First-principles data

Q: What does DD-RSH-CAM+SOC give for Sr substituting for Ba (10-fold site) in Ba3V2O8 (R-3m) (8.33% Sr)?
A: The calculated widest gap near the Fermi level is 7.418 eV and the calculated gap between filled and empty levels is 7.418 eV.
As measured, undoped Ba3V2O8 (R-3m) has a band gap of 3.8 eV (powder, diffuse reflectance).

Q: What does HSE06 hybrid DFT give for the point defect Ge_{B} in hexagonal Ca3BPO3 (P6_3/mmc, hexagonal) (1 out of 6)?
A: The calculated widest gap near the Fermi level is 1.911 eV, the calculated gap between filled and empty levels is 0.914 eV, the net spin moment of the cell is 1 μB and the largest spin moment on one atom is 0.107 μB.

Task: estimate the DD-r²SCANH result for monoclinic YCuS2 (P2_1/c, monoclinic).
Answer: calculated widest gap near the Fermi level 2.309 eV and calculated gap between filled and empty levels 2.309 eV

Q: What does DD-RSH-CAM give for triclinic InAl5P2As4 (P1, triclinic)?
A: The calculated widest gap near the Fermi level is 2.415 eV and the calculated gap between filled and empty levels is 2.415 eV.

Q: What does DFT-LDA give for the point defect Si_{Ga} (site 1 of 2) in rhombohedral ordered Ga0.4Al0.6P (R3m, rhombohedral) (16.7% Si doping)?
A: The calculated widest gap near the Fermi level is 1.230 eV and the calculated gap between filled and empty levels is 0.000 eV.

Q: What does HSE06 hybrid DFT give for Sr5SSe4 (I4/mmm)?
A: The calculated widest gap near the Fermi level is 3.121 eV and the calculated gap between filled and empty levels is 3.121 eV.

Task: estimate the DFT (PBEsol) result for the point defect Ca_{Ta} in M-yttrium orthotantalate (C2/c, monoclinic) (1 out of 4).
Answer: calculated widest gap near the Fermi level 3.173 eV and calculated gap between filled and empty levels 0.000 eV
As measured, undoped YTaO4 (C2/c) has a band gap of 5.0 eV (transmittance).

Q: What does HSE06 hybrid DFT give for the point defect P_{Se} (site 1 of 3) in monoclinic ordered W0.25Mo0.75Se1.5Te0.5 (Cm, monoclinic) (1 out of 12)?
A: The calculated widest gap near the Fermi level is 0.575 eV and the calculated gap between filled and empty levels is 0.000 eV.

Task: estimate the r2SCAN meta-GGA result for As substituting for O (site 3 of 4) in CaGa4O7 (C2/c) (1 in 14).
Answer: calculated widest gap near the Fermi level 1.329 eV and calculated gap between filled and empty levels 1.329 eV

Q: What does AM05 give for monoclinic Ba2MgB2S6 (C2/m, monoclinic)?
A: The calculated widest gap near the Fermi level is 1.767 eV and the calculated gap between filled and empty levels is 1.767 eV.

Q: What does r2SCAN meta-GGA give for the point defect Mn_{Si} in cubic perovskite strontium metasilicate (1 out of 8)?
A: The calculated widest gap near the Fermi level is 1.589 eV and the calculated gap between filled and empty levels is 1.589 eV.

Q: What does r2SCAN meta-GGA give for the point defect Cr_{Bi} in hexagonal Bi2Si3O9 (P6_3/m, hexagonal) (1 out of 4)?
A: The calculated widest gap near the Fermi level is 2.720 eV and the calculated gap between filled and empty levels is 2.720 eV.

Task: estimate the HSE06 hybrid DFT result for As substituting for S (next to 3 Ba, 1 Ca and 2 Sr) in Ba2SrCaS4 (P2/m) (1 in 16).
Answer: calculated widest gap near the Fermi level 1.135 eV, calculated gap between filled and empty levels 1.077 eV, net spin moment of the cell 1 μB and largest spin moment on one atom 0.598 μB

Task: estimate the HSE06 hybrid DFT result for Br substituting for S in GeS2 (I-42d) (1 in 32).
Answer: calculated widest gap near the Fermi level 2.045 eV, calculated gap between filled and empty levels 0.928 eV, net spin moment of the cell 1 μB and largest spin moment on one atom 0.124 μB
Experimentally, undoped GeS2 (amorphous, glass) has an optical gap of 3.2 eV (approximate).

Task: estimate the PBE0 result for triclinic NaInSb (P1, triclinic) (remark: doubtful).
Answer: calculated widest gap near the Fermi level 0.849 eV and calculated gap between filled and empty levels 0.849 eV

Task: estimate the HSE06 hybrid DFT result for Y substituting for Ag in AgAlTe2 (I-42d) (1 in 10) (remark: doubtful: a hybrid seldom loses a moment, so this one has probably kept a false state from its start).
Answer: calculated widest gap near the Fermi level 1.798 eV, net spin moment of the cell 0.000 μB and largest spin moment on one atom 0.009 μB
Measurements on undoped AgAlTe2 (chalcopyrite, I-42d) find a band gap of 2.27 eV (300 K).

Q: What does HSE06 hybrid DFT give for the point defect Pt_{Cu} in stannite-type Cu2HgGeS4 (10% Pt doping)?
A: The calculated widest gap near the Fermi level is 0.468 eV and the calculated gap between filled and empty levels is 0.000 eV.
Experiment gives undoped Cu2HgGeS4 (high-temperature orthorhombic, Pmn21) a band gap of 1.6 eV.

Q: What does HSE06 hybrid DFT give for the point defect V_{Se}^0 (site 1 of 3) in rhombohedral Cd3Zn4S4Se3 (R3m, rhombohedral) (supercell size: 42 atoms)?
A: The calculated widest gap near the Fermi level is 1.734 eV and the calculated gap between filled and empty levels is 1.734 eV.

Task: estimate the HSE06 hybrid DFT result for a neutral Pt-on-Ti antisite (site 1 of 2) in Ti2SnPtS8 (P3m1) (36-atom cell).
Answer: calculated widest gap near the Fermi level 0.977 eV and calculated gap between filled and empty levels 0.977 eV

Q: What does HSE06+D3(BJ) give for trigonal ordered HfS1.5Se0.5 (P3m1, trigonal)?
A: The calculated widest gap near the Fermi level is 1.350 eV and the calculated gap between filled and empty levels is 1.350 eV.

Q: What does BEEF-vdW give for Bi substituting for Te (site 3 of 6) in MgCd2Te3 (P3m1) (1 in 18) (remark: doubtful: the moment doesn't fit the electron count, so bands are partly filled on this k-mesh)?
A: The calculated widest gap near the Fermi level is 0.579 eV and the calculated gap between filled and empty levels is 0.000 eV.

Task: estimate the HSE06 hybrid DFT result for the point defect Ti_{Cr} in cubic K2LiCrF6 (Fm-3m, cubic) (1 out of 4).
Answer: calculated widest gap near the Fermi level 2.934 eV, calculated gap between filled and empty levels 2.838 eV, net spin moment of the cell 10 μB and largest spin moment on one atom 2.854 μB

Task: estimate the HSE06 hybrid DFT result for the point defect Rh_{W} (6-fold site) in alpha-La2W2O9 (1 out of 4).
Answer: calculated widest gap near the Fermi level 2.022 eV, calculated gap between filled and empty levels 2.022 eV, net spin moment of the cell 3 μB and largest spin moment on one atom 1.175 μB

Q: What does LDA+U give for K2CrOF5 (C2/c)?
A: The calculated widest gap near the Fermi level is 1.808 eV and the calculated gap between filled and empty levels is 1.808 eV.

Q: What does HSE06 hybrid DFT give for Cl substituting for S (3-fold site) in Ba2LaCu5S6 (C2/m) (1 in 12)?
A: The calculated widest gap near the Fermi level is 1.838 eV and the calculated gap between filled and empty levels is 0.000 eV.

Task: estimate the CAM-B3LYP result for the point defect V_{Se}^0 in tetragonal ordered PtS0.5Se0.5 (P-4m2, tetragonal) (supercell size: 32 atoms).
Answer: calculated widest gap near the Fermi level 3.387 eV and calculated gap between filled and empty levels 3.387 eV

Q: What does DFT (PBEsol) give for InRhF6 (R-3)?
A: The calculated widest gap near the Fermi level is 1.467 eV and the calculated gap between filled and empty levels is 1.467 eV.

Task: estimate the r2SCAN meta-GGA result for the point defect Ge_{O} in scheelite-type calcium molybdenum oxide (I4_1/a, tetragonal) (1 out of 16) (remark: doubtful: the cell isn't fully relaxed).
Answer: calculated widest gap near the Fermi level 1.668 eV and calculated gap between filled and empty levels 0.613 eV
Measurements on undoped CaMoO4 (tetragonal scheelite, I41/a) find a band gap of 4.5 eV (single crystal, optical absorption).

Task: estimate the DD-r²SCANH result for YScO4 (Cm).
Answer: calculated widest gap near the Fermi level 6.484 eV and calculated gap between filled and empty levels 6.484 eV

Task: estimate the HSE06 hybrid DFT result for the point defect O_{i}^0 in monoclinic LaBiO3 (P2_1/c, monoclinic) (supercell size: 40 atoms).
Answer: calculated widest gap near the Fermi level 2.630 eV and calculated gap between filled and empty levels 0.596 eV

Q: What does N12 give for the point defect In_{W} in triclinic cupric tungstate (1 out of 4) (remark: not the ground state)?
A: The calculated widest gap near the Fermi level is 1.774 eV and the calculated gap between filled and empty levels is 0.025 eV.
In the lab, undoped CuWO4 (P-1) shows a band gap of 2.3 eV.

Q: What does HSE06 hybrid DFT give for the point defect Ge_{Zr}^0 in monoclinic Zr2TiGeO8 (C2/m, monoclinic) (supercell size: 36 atoms)?
A: The calculated widest gap near the Fermi level is 3.307 eV and the calculated gap between filled and empty levels is 3.307 eV.